C2H4P4 (Cc), at 3 GPa
functional: vdW-DF3-opt1
computed band gap: 1.08 eV

RhK3ClF5 (Cm)
functional: DFT-LDA
computed band gap: 1.81 eV

Zr2AgNi3In2 (P-4m2), +3% uniaxial strain along [001], other dimensions held
functional: r2SCAN+SOC
computed band gap: 0.00 eV

selenium monosulfide (P1), at 3 GPa
functional: HSE06+D3
computed band gap: 2.00 eV

Zr2Hf2C3O (R-3m), at 15 GPa
functional: r²SCAN
computed band gap: 0.00 eV

Hf4Ca3SrSb8 (R-3m), at 4 GPa
functional: vdW-DF
computed band gap: 0.00 eV

RbTeO4F (P-1)
functional: HSE
computed band gap: 4.41 eV

Sn2AuNi3Sb (Cm), +3% biaxial strain in the (001) plane
functional: HSE
computed band gap: 0.00 eV

ZrCaN2 (R-3m)
functional: r²SCAN
computed band gap: 0.83 eV

ordered GaP0.5As0.5 (Cm), +1% biaxial strain in the (010) plane
functional: DFT-LDA
computed band gap: 0.84 eV
observed: unstrained GaP0.5As0.5 (alloy, F-43m): band gap = 2.0 eV (300 K)

manganese diselenide (P-3m1), spins up-up-down
functional: HSE
computed band gap: 0.00 eV

Fe3Pd2Co3 (P3m1), on the lattice of Co3Pd2Ge3
functional: HSE12s
computed band gap: 0.00 eV

ordered CdSe0.2Te0.8 (I-4m2)
functional: HSE
computed band gap: 1.41 eV
observed: CdSe0.2Te0.8 (alloy, F-43m): band gap = 1.43 eV (photoluminescence)

ordered Hf0.5Zr0.5O2 (Cmmm)
functional: PBE0@PBE
computed band gap: 6.35 eV

RuW (Pm-3m)
functional: HSE
computed band gap: 0.00 eV
observed: RuW (phase not stated): band gap = 0 eV (a metal, no gap)

ordered GaTe0.5S0.5 (P-3m1), P-3m1 order with 0% unlike pairs
functional: evGW0@r2SCAN
computed band gap: 1.80 eV

Mo2W2SeTe7 (P3m1), +2% uniaxial strain along [1-100]
functional: r2SCAN+rVV10
computed band gap: 0.33 eV

Sc3Mn2PtGe3 (Amm2), no spin
functional: vdW-DF2
computed band gap: 0.00 eV

PtSnHfSe6 (R3), at 1 GPa
functional: HSE06+D3
computed band gap: 1.33 eV

CaLiSb2 (I4/mmm), on the lattice of CaMgSb2
functional: HSE
computed band gap: 0.00 eV

AgPd5P (P4/mmm)
functional: TASK
computed band gap: 0.00 eV

Ti4S6TeSe (P1)
functional: HSE06+D3(BJ)
computed band gap: 0.77 eV

indium(III) chloride, two-dimensional structure
functional: HSE
computed band gap: 5.40 eV

Cu2Rb2STe (Amm2), +3% uniaxial strain along [010]
functional: HSE
computed band gap: 2.53 eV